Benchmark for NaBa4Ge3S10Cl (P63)

Density
- lab: 3.823 g/cm³ (hexagonal, from X-ray cell)
- calculated, r2SCAN+rVV10: 3.76 g/cm³

Volume
- lab: 26.21 Å³/atom (293 K, diffraction)
- calculated, r2SCAN+rVV10: 26.64 Å³/atom

Band gap
- lab: 3.49 eV
- calculated, HSE06: 3.02 eV
- calculated, r2SCAN+rVV10: 2.32 eV